Computed values

According to HSE06, on the structure from r2SCAN+U, of the electrons alone, at long wavelengths, titanium vanadium oxide (TiV2O6) (#58) has a birefringence Δn of 0.055 and a refractive index of 2.623.

At the r2SCAN, of the electrons alone, at long wavelengths level, 8H-SiC shows a birefringence Δn of 0.031 and a refractive index of 2.568. In the lab, SiC (8-layer polytype, P63mc) shows a size of the birefringence of 0.0377 (doped, at 584 nm, interference fringes in a prism). In the lab, SiC (phase not stated) shows a refractive index of 2.65 (visible).

At the r2SCAN, of the electrons alone, at long wavelengths level, SrBeAl(BO3)2F (#146) shows a birefringence Δn of 0.110 and a refractive index of 1.527.

According to r2SCAN, of the electrons alone, at long wavelengths, Zr3SeS5 (#31) has a birefringence Δn of 0.664 and a refractive index of 3.019.

According to HSE06, on the structure from r2SCAN+U+rVV10, of the electrons alone, at long wavelengths, barium copper fluoride (Ba2CuF6) (#64) has a birefringence Δn of 0.014 and a refractive index of 1.580.

According to r2SCANh, of the electrons alone, at long wavelengths, silver gold gallium sulfide (AgAuGa2S4) (#55) has a birefringence Δn of 0.360 and a refractive index of 2.394.

At the r2SCAN, of the electrons alone, at long wavelengths level, Ba12Hf6Zr5TiO36 (#12) shows a birefringence Δn of 0.000.

At the r2SCAN, of the electrons alone, at long wavelengths level, lanthanum gallium aluminum nitride (LaGaAlN3) (#9) shows a birefringence Δn of 0.088 and a refractive index of 2.440.

At the r2SCAN, of the electrons alone, at long wavelengths level, scandium tantalum niobium oxide (Sc4TaNb3O16) (#25) shows a birefringence Δn of 0.075 and a refractive index of 2.256.

According to r2SCANh, of the electrons alone, at long wavelengths, LiTiOF3 (#4) has a birefringence Δn of 0.245 and a refractive index of 1.724.

According to r2SCAN, of the electrons alone, at long wavelengths, VO2F (Cc) has a birefringence Δn of 0.486 and a refractive index of 2.188.

At the r2SCAN, of the electrons alone, at long wavelengths level, calcium scandium tantalum oxide (Ca2ScTaO6) (#11) shows a birefringence Δn of 0.013 and a refractive index of 2.075.

At the HSEsol, of the electrons alone, at long wavelengths level, indium arsenide (InAs) shows a birefringence Δn of 0.000 and a refractive index of 3.477. In experiments on it, the refractive index is 3.5 (approximate).

According to HSE06, of the electrons alone, at long wavelengths, AgThNSe (#129) has a birefringence Δn of 0.038 and a refractive index of 2.858.

According to r2SCAN, of the electrons alone, at long wavelengths, Rb2Sc(HPO3)2Cl (P-3m1) has a birefringence Δn of 0.064 and a refractive index of 1.606.

At the r2SCAN+U, of the electrons alone, at long wavelengths level, copper magnesium titanium oxide (Cu2MgTiO4) (#12) shows a birefringence Δn of 0.178 and a refractive index of 2.396.

According to r2SCAN, of the electrons alone, at long wavelengths, SrTh2B2O8 (#166) has a birefringence Δn of 0.026 and a refractive index of 2.108.

According to PBEsol+U, of the electrons alone, at long wavelengths, KBa7Fe2Ti3Nb3O24 (#160) has a birefringence Δn of 0.031 and a refractive index of 2.480.

At the r2SCANh, of the electrons alone, at long wavelengths level, Zn2SnGeN4 (I-4) shows a birefringence Δn of 0.018 and a refractive index of 2.424.

At the r2SCAN, of the electrons alone, at long wavelengths level, sodium vanadium oxide (NaVO3) (#161) shows a birefringence Δn of 0.326 and a refractive index of 2.259. Experiment gives NaVO3 (β, metamunirite, Pnma) a refractive index of 1.78 (at 589 nm, least principal value).

At the r2SCAN, of the electrons alone, at long wavelengths level, CsSb2I7 (#42) shows a birefringence Δn of 0.437 and a refractive index of 2.724.

At the r2SCAN, of the electrons alone, at long wavelengths level, scandium aluminum titanium oxide (ScAlTiO5) (#62) shows a birefringence Δn of 0.018 and a refractive index of 2.030.

According to HSE06, of the electrons alone, at long wavelengths, K2Li4Lu4O9 (C2/m) has a birefringence Δn of 0.090 and a refractive index of 1.800.

According to HSE06, of the electrons alone, at long wavelengths, lutetium tantalum oxide (LuTaO4) (#13) has a birefringence Δn of 0.080 and a refractive index of 2.016.